DFT results

At the GW (G₀W₀@r2SCAN) level, inverse spinel Mg2TiO4 (space group Imma) shows a theoretical band gap of 5.2 eV.
According to G0W0 with spin-orbit coupling, GaCsSe2-mC16 has a theoretical band gap of 4.3 eV.
At the r²SCAN level, CaCoN (space group P42/mmc) shows a theoretical band gap of 0.2 eV.
At the r²SCAN level, orthorhombic KBr2F (space group Pmc21) shows a theoretical band gap of 2.2 eV.
According to HSE06, antiperovskite Li3HS has a theoretical band gap of 5.2 eV.
According to HSE06, hexagonal Ba2AgPF2 (space group P63/mmc) has a theoretical band gap of 1.6 eV.
According to GGA-PBE, ScZr3Cd4 (space group I4/mmm) has a theoretical band gap of 0.0 eV.
At the HSE06 level, tetragonal CuCaN (space group P4/mmm) shows a theoretical band gap of 0.5 eV.
According to DD-r2SCANH with spin-orbit coupling, Tl2ThSnTe4 (space group C2/m) has a theoretical band gap of 1.3 eV.
At the HSE06 level, cubic KCsO (space group F-43m) shows a theoretical band gap of 3.0 eV.
As measured, BiSeBr (Pnma) has an optical gap of 1.54 eV (light polarised E perpendicular to c). According to G0W0 with spin-orbit coupling, orthorhombic bismuth selenide bromide (space group Pnma) has a theoretical band gap of 1.7 eV.
At the GW (G₀W₀@r2SCAN) level, monoclinic ZrO5Cl2 (space group C2) shows a theoretical band gap of 5.7 eV.
According to r²SCAN, Mn3CuAu (space group I4mm) has a theoretical band gap of 0.0 eV.
At the HSE06 level, rhombohedral Hg7As6O18 (space group R32) shows a theoretical band gap of 0.8 eV.
At the r²SCAN level, BaAu3Ge (space group P4mm) shows a theoretical band gap of 0.0 eV.
At the DD-r2SCANH with spin-orbit coupling level, orthorhombic La2NI2Br (space group Ibam) shows a theoretical band gap of 4.2 eV.
At the r2SCAN+rVV10 level, K6HgSe4 (space group P63mc) shows a theoretical band gap of 1.7 eV.
At the r²SCAN level, SrNi2B2C (space group I4/mmm) shows a theoretical band gap of 0.0 eV.
At the HSE06 level, monoclinic Mn3As2 (space group P21/m) shows a theoretical band gap of 1.1 eV.
According to r2SCAN+rVV10, orthorhombic Rb2TeSe2 (space group Imm2) has a theoretical band gap of 0.7 eV.
According to HSE06, orthorhombic ZrCuCsTe3 (space group Cmcm) has a theoretical band gap of 0.3 eV.
At the r²SCAN level, orthorhombic Zr2CaN3 (space group Immm) shows a theoretical band gap of 0.0 eV.
Measurements on GeSe0.5S0.5 (alloy, Pnma) find a band gap of 1.38 eV (polarised absorption and photoreflectance). According to HSE06, orthorhombic ordered GeSe0.5S0.5 (space group Pmc21) has a theoretical band gap of 1.6 eV.
According to G0W0 with spin-orbit coupling, monoclinic Tl2Se3Cl2 (space group C2) has a theoretical band gap of 2.6 eV.